Calculated properties

crystal, symmetry, case, theory, remark, result, experiment
Co3Zn2Ge2, "R-3m, no. 166", "Pd_Co (11-fold site), 1/12 substitution", r2SCAN meta-GGA, -, a 3.993 angstrom; length of lattice vector c 19.56 angstrom; average distance from the impurity site to the 11 nearest atoms 2.613 angstrom; relative change in mean atomic volume 2.068 %, -
CaO2, -, "(001) surface slab, approximately 14 Å thick, with Mg on the outermost Ca sites", HSE06 hybrid DFT, -, calculated band gap 3.67 eV, -
Cs4AuH3, "Pmmm, no. 47", "Zn_Au, 1/4 substitution", r2SCAN meta-GGA, -, a 4.365 angstrom; unit cell dimension b 6.580 angstrom; length of lattice vector c 10.13 angstrom; average distance from the impurity site to the 6 nearest atoms 3.261 angstrom; relative change in mean atomic volume -2.703 %, -
CaScBi2, "R-3m, no. 166", "(10-10) slab, slab thickness = 12.2 Å", DFT (PBEsol), -, work function Φ 3.17 eV, -
Fe2CoAl4, "I4/mmm, no. 139", "Ni_Al, 1/16 substitution", HSE06 hybrid DFT, -, substitution energy 2.19 eV, -
Ti3Zn2Ga, "P4/mmm, no. 123", -, DFT (PBEsol), -, average DOS within approximately ±0.2 eV of the Fermi level 0.956 states/eV per atom; Hill-averaged shear modulus G_H 55.65 GPa; polycrystalline Young's modulus (Hill) 145.3 GPa; elastic stiffness c11 154.0 GPa; elastic stiffness c12 110.4 GPa; elastic stiffness c13 105.3 GPa, -
Ir7NiSnGe3, Cm, -, SevenNet-l3i5 (machine-learned potential), -, bulk modulus B_0 224 GPa, -
Pb4S3Se, Pmmn, "(100) surface, 4.2 Å film", HSE06 hybrid DFT, -, calculated band gap 2.30 eV, -
WCo, "R-3m, no. 166", "(11-20) slab, slab thickness = 6.7 Å", DFT (PBEsol), -, average DOS within approximately ±0.2 eV of the Fermi level 1.238 states/eV per atom; spin polarization near the Fermi level -11.85 %; largest single-site spin moment (m_max) 0.850 Bohr magnetons, -
La5Au, P4/mmm, "Zr substituting for La (next to 12 La), 1 in 20", r2SCAN meta-GGA, -, substitution energy 0.51 eV, -
GaAl2BP4, Amm2, "Pb substituting for Al, 1 in 8", HSE06 hybrid DFT, doubtful: it includes the strain energy of another functional's geometry, substitution energy 3.16 eV, -
rhombohedral Bi2Se3, R-3m, "C substituting for Se (3-fold site), 8.33% C", r2SCAN+D3(BJ), "doubtful: the moment doesn't fit the electron count, so bands are partly filled on this k-mesh", cell spin magnetic moment 1.335 Bohr magnetons; largest single-site spin moment (m_max) 0.762 Bohr magnetons, -
PdCoO2 delafossite, -, "Rh_Pd, 1/7 substitution", DFT-LDA, -, substitution energy 0.20 eV, -
Zn25Cd2, Cm, far pair, r2SCAN+D3(BJ)+SOC, doubtful: it includes the strain energy of another functional's geometry, pair binding energy (negative = bound) -0.012 eV, -
Ti2PdNi2, "P4/mbm, no. 127", "(100) slab, slab thickness = 10.1 Å", AM05, -, average DOS within approximately ±0.2 eV of the Fermi level 0.819 states/eV per atom, -
AgCNS, Pnnm, -, RS-DDH, -, calculated widest band gap in the vicinity of the Fermi level 4.462 eV; calculated occupied-unoccupied gap 4.462 eV, "AgCNS (C2/c): band gap 3.4 eV (powder, nanostructure, diffuse reflectance)"
Mn2FePt2Ni7, "Cmmm, no. 65", "Ni_Mn^{0}, 24-site supercell", r2SCAN meta-GGA, -, average outward displacement of the defect's nearest neighbors -0.022 angstrom; largest displacement magnitude among host-lattice atoms 0.028 angstrom, -
half-Heusler LiZnAs, F-43m, "neutral As vacancy, 48-atom cell", DFT (PBEsol), doubtful, calculated widest band gap in the vicinity of the Fermi level 0.942 eV, undoped LiZnAs (F-43m): band gap 1.51 eV
Ga3NAsSb, "Imm2, no. 44", "(010) slab, slab thickness = 7.8 Å", DFT-LDA, "doubtful: the k-mesh, or the interpolation on it, may be too coarse", average DOS within approximately ±0.2 eV of the Fermi level 0.166 states/eV per atom, -
wurtzite GaN, P63mc, "As substituting for Ga, 1 in 18", DFT (PBEsol), -, substitution energy 3.97 eV, -
AgSn4, "P4/nbm, no. 125", "(101) slab, slab thickness = 6.6 Å", HSE06 hybrid DFT, -, work function Φ 4.16 eV, -
KB3H8, P21/m, "C substituting for B (4-fold site), 1 in 12", r2SCAN meta-GGA, -, substitution energy 1.14 eV, -
AgP2VS6, -, sheet, r2SCAN+D3(BJ)-ATM, not the ground state, electron affinity 5.54 eV, -
Y2AgSn, P4/mmm, "neutral Sn vacancy, 32-atom cell", r2SCAN+SOC, -, average DOS within approximately ±0.4 eV of the Fermi level 0.791 states/eV per atom, -
CaGeO3 perovskite, "Pnma, no. 62", "(001) slab, slab thickness = 7.9 Å", r2SCAN meta-GGA, -, electron affinity 4.28 eV, -
Nb5Si3, "Fmmm, no. 69", "Ga_Nb (site 1 of 3), 1/20 substitution", r2SCAN meta-GGA, -, average DOS within approximately ±0.4 eV of the Fermi level 0.395 states/eV per atom, -
Fe5CoPdPt3, "Pmm2, no. 25", -, r2SCAN meta-GGA, -, E_f -0.23 eV per atom, -
BaTeI, Immm, "(010) surface, 16.2 Å film", DFT (PBEsol), -, electron affinity 3.83 eV, -
La8Sb2Se5S, Cm, far pair, optPBE-vdW, -, average DOS within approximately ±0.4 eV of the Fermi level 0.637 states/eV per atom, -
Sc6Sb3AsSe2, "C2/m, no. 12", "(010) slab, slab thickness = 5.9 Å", vdW-DF-cx, -, average DOS within approximately ±0.2 eV of the Fermi level 0.605 states/eV per atom, -
AuSb, "Pnma, no. 62", "(001) slab, slab thickness = 11.2 Å", MS-PBEl, -, average DOS within approximately ±0.4 eV of the Fermi level 0.466 states/eV per atom, -
LaZr2Sn, "Cmcm, no. 63", "(001) slab, slab thickness = 4.4 Å", AM05, doubtful: it includes the strain energy of another functional's geometry, specific surface energy 1.39 J/m^2, -